First-principles data

When CuAgGeS2Te [P1] is calculated with PBE0-1/3+SOC, the V/N is 23.2 Å3/atom.

We ran LDA on Cu2MgSiS3Te [Cm] and found that its V/N is 19.9 Å3/atom.

We ran MS-B86bl on ScCo3Al4 [Im-3m] and found that its V/N is 13.5 Å3/atom.

Measurements on CdTe (F-43m) find a volume of 34.01 Å³/atom (diffraction). When CdTe [P6_3/mmc] is calculated with PBEsol, the V/N is 27.3 Å3/atom.

We ran HSEsol on AuZnIn2 [P6_3/mmc] (remark: doubtful: it relaxed to a cell whose proportions differ from the given one's by over 8%) and found that its V/N is 21.3 Å3/atom.

When Pb4CGe3 [P-4m2] (ε_biax = +1.5% in the (001) plane) is calculated with HSEsol, the V/N is 27.5 Å3/atom.

We ran PET-MAD-S 1.6 (machine-learned potential) on PtSiS [Pca2_1] and found that its V/N is 16.4 Å3/atom.

As measured, PdCu (Pm-3m) at ambient pressure has a volume of 13.34 Å³/atom (diffraction). When B2 PdCu [Pm-3m] (at 16 GPa) is calculated with MS-B86bl, the V/N is 12.2 Å3/atom.

We ran HSE06 on V8Au [I4/mmm] (-1% biaxial strain in the (001) plane) and found that its V/N is 13.3 Å3/atom.

When Hg3Sn2Se2Te3 [R3m] is calculated with WC, the V/N is 27.0 Å3/atom.

We ran vdW-DF on HfZrS2Te2 [P-3m1] and found that its V/N is 28.8 Å3/atom.

As measured, unstrained CdIn2O4 (Fd-3m) has a volume of 13.75 Å³/atom (diffraction). We ran HSE06 on spinel CdIn2O4 (ε_[001] = -1%, uniaxial) and found that its V/N is 13.8 Å3/atom.